Task: estimate the AM05 result for In₃GaP₄ (Cm, no. 8).
Answer: calculated smallest direct gap 0.483 eV
Experimentally, In0.75Ga0.25P (P63mc) has a band gap of 1.6 eV (nanostructure, 10 K, photoluminescence assigned to band-to-band emission).

Q: What does GGA-PBEsol give for Nb₄Co₇Cu (P2/m, no. 10) (+0.5% uniaxial strain parallel to [001])?
A: The volume is 12.4 Å³/atom.

Q: What does GGA-PBEsol give for GdPd (Cmcm, no. 63) (-1% uniaxial strain parallel to [010])?
A: The density of states within about 0.2 eV of the Fermi level is 0.750 states/eV per atom, the mean Fermi velocity is 4.330 10⁵ m/s, the spin polarisation near the Fermi level is -12.36 %, the largest spin moment on one atom is 6.837 μB, the energy relative to the unstrained cell is 0.544 meV/atom and the uniaxial stress, positive in tension is -0.737 GPa.

Task: estimate the revPBE result for a sheet of BiSb3Se6 (remark: doubtful).
Answer: ionization potential 5.05 eV

Q: What does DFT-LDA give for Ti3C2Si (P63/mmc) (+2.4% biaxial strain in the (0001) plane)?
A: The calculated band gap is 0.00 eV.
Measurements on unstrained Ti3C2Si (P63/mmc) find a band gap of 0 eV (a metal, no gap).

Q: What does GGA-PBE give for Pt₅CoSi₂Ge (Pm, no. 6) (remark: doubtful: it includes the strain energy of another functional's geometry)?
A: The formation energy is -0.48 eV/atom.

Q: What does HSE06@PBE give for a sheet of stannous oxide (SnO) (biaxially strained in plane by +0.8%)?
A: The calculated band gap is 3.28 eV.

Q: What does r2SCAN meta-GGA give for Ta₂Al₃C₄ (P6₃/mmc, no. 194) (under an applied pressure of 7.5 GPa)?
A: The lattice constant a is 3.253 Å, the lattice constant c is 21.22 Å, the density is 8.387 g/cm³, the mean distance to the nearest neighbour is 2.031 Å, the shortest distance from Ta to its first shell of neighbours is 2.190 Å and the longest distance from Ta to its first shell of neighbours is 2.418 Å.

Q: What does PET-OMat-S (machine-learned potential) give for Cd3SSeTe (P3m1) (+3% biaxial strain in the (0001) plane, other dimensions held) (remark: without LO-TO splitting)?
A: The highest zone-center phonon is 239 cm-1.

Q: What does r2SCAN meta-GGA give for WHfS₃Se (P3m1, no. 156)?
A: The density of states within about 0.2 eV of the Fermi level is 0.241 states/eV per atom.

Q: What does GGA-PBEsol give for M-yttrium orthoniobate (+1.5% uniaxial strain parallel to [001])?
A: The lowest optical phonon at the zone centre (negative if imaginary) is 128.9 cm⁻¹, the mean electronic relative permittivity is 4.909 and the long-wavelength refractive index (mean over directions) is 2.216.

Q: What does SCAN give for KBaFe₄As₄ (C2/m, no. 12) (remark: doubtful: it includes the strain energy of another functional's geometry)?
A: The formation energy is -0.38 eV/atom.

Task: estimate the GGA-PBEsol result for TiNb₃Li₄ (Im3̄m, no. 229) (-1% (111) biaxial strain).
Answer: density of states within about 0.2 eV of the Fermi level 0.526 states/eV per atom, energy relative to the unstrained cell 1.615 meV/atom and mean in-plane stress, positive in tension -1.768 GPa

Task: estimate the WC+SOC result for fcc cobalt metal.
Answer: magnetic moment 1.60 μB/atom
Measurements on Co (Fm-3m) find a saturation moment per atom of 1.7 μB (fcc, bulk phase value).

Q: What does RPBE give for YCo₂Ge₂ (I4/mmm, no. 139)?
A: The density of states within about 0.2 eV of the Fermi level is 0.633 states/eV per atom.

Task: estimate the revPBE result for Sr₂WO₄ (I4/mmm, no. 139) (under an applied pressure of 6 GPa).
Answer: calculated band gap 0.00 eV